| formula | space group | system | functional | average volume per atom [A^3/atom] | lab value |
|---|---|---|---|---|---|
| La2MgSiO6 | R-3 | - | DFT-r2SCAN | 11 | - |
| Ra2Hf6N9 | P-1 | - | DFT-r2SCAN | 15 | - |
| Cu3Sc2GaO6 | P6_3/mcm | - | DFT-r2SCAN | 12 | - |
| KCuPtS3 | Cmcm | - | DFT-HSE06 | 20 | - |
| Cu2Se | Pnnm | - | r2SCAN+rVV10 | 16 | Cu2Se (F-43m): volume 16.60 Å³/atom (diffraction) |
| Al34(NH)4(NH2)N31 | Cm | - | DFT-r2SCAN | 10 | - |
| TlO(OH) | Cmc2_1 | - | r2SCAN+rVV10 | 12 | - |
| RbSbO3 | R-3 | - | r2SCAN+rVV10 | 16 | - |
| Ca5Tc6O24 | C2 | - | DFT-HSE06 | 14 | - |
| Sc3Ti3N5 | P2_1/m | - | DFT-r2SCAN | 11 | - |
| Pd3PtAl3Ge | R3 | - | DFT-r2SCAN | 15 | - |
| MgCdAuI5 | C2/m | - | r2SCANh | 38 | - |
| AlZr2SiSe2 | P-4m2 | - | DFT-r2SCAN | 19 | - |
| Ge2Si | I4/mmm | - | DFT-r2SCAN | 23 | - |
| α-Cu3V2O8 | P-1 | - | r2SCAN+U+rVV10 | 12 | volume 11.98 Å³/atom (diffraction) |
| Pd7Sc2Nb12Mo8Se8S32 | R3m | no spin | DFT-r2SCAN | 19 | - |